Formula & Space group & Case & Method & Remark & Result & experimental value \\
\hline
LiAuGe & P63/mmc & - & LDA & - & computed band gap 0.0 eV & - \\
Pd2BC2 & I4/mmm & - & MACE-MPA-0 (machine-learned potential) & - & formation energy 0.8 eV/atom & - \\
Li3Sb & Fm-3m & +1.6% uniaxial strain along [110] & GW (G₀W₀@PBEsol) & - & computed smallest direct gap 3.105 eV & Li3Sb (Fm-3m): smallest direct gap = 3.1 eV (film, optical) \\
Rb & Im-3m & - & GGA-PBEsol & - & density of states within about 0.2 eV of the Fermi level 0.892 states/eV per atom; mean Fermi velocity 7.290 10⁵ m/s; elastic constant C11 3.20 GPa; elastic constant C12 2.87 GPa; elastic constant C44 2.25 GPa & C11 = 3 GPa (bcc, 298 K), C12 = 2.5 GPa (cubic, single crystal, 170 K), C44 = 1.64 GPa (single crystal, 298 K) \\
RhAgCu2 & #123 & using the NiAgCu2 cell parameters & GGA-PBEsol & - & density of states within about 0.2 eV of the Fermi level 0.706 states/eV per atom; mean Fermi velocity 3.854 10⁵ m/s; Drude plasma energy (mean over directions) 5.359 eV; Drude plasma energy (in the basal plane) 5.524 eV; Drude plasma energy (along c) 5.013 eV; resistivity times mean free path, ρλ (mean over directions) 8.085 10⁻¹⁶ Ω m² & - \\
hcp Lu & - & - & GGA-PBEsol & - & density of states within about 0.2 eV of the Fermi level 1.590 states/eV per atom; mean Fermi velocity 3.330 10⁵ m/s; shear modulus (Hill average) 35.59 GPa; Young's modulus (Hill average) 86.59 GPa; elastic constant C11 99.94 GPa; elastic constant C12 30.35 GPa & shear modulus = 27.1 GPa, Young's modulus = 68.4 GPa (hcp), C11 = 86.2 GPa (295 K, measured values compiled by Hearmon), C12 = 32 GPa (single crystal, ultrasonic) \\
TaVC2 & #187 & - & r²SCAN & - & volume 12 Å³/atom & - \\
ordered Mg0.5Zn0.5O & #160 & - & PET-MAD-S 1.6 (machine-learned potential) & without LO-TO splitting & highest zone-center phonon 561 cm-1 & - \\
B1 ScS & - & +2.25% uniaxial strain parallel to [110] & r²SCAN & - & density of states within about 0.2 eV of the Fermi level 0.515 states/eV per atom; mean Fermi velocity 7.331 10⁵ m/s; energy relative to the unstrained cell 3.553 meV/atom; uniaxial stress, positive in tension 2.800 GPa & - \\
half-Heusler ZrCoAs & - & - & LDA & without LO-TO splitting & highest zone-center phonon 264 cm-1 & - \\
B3 ZnO & - & biaxially strained by +0.75% in the (001) plane & GGA-PBEsol & - & energy relative to the unstrained cell 0.353 meV/atom; mean in-plane stress, positive in tension 0.711 GPa & - \\
cuprite (Cu2O) & - & - & GGA-PBEsol & doubtful & static dielectric constant 11 & static permittivity = 7.6 \\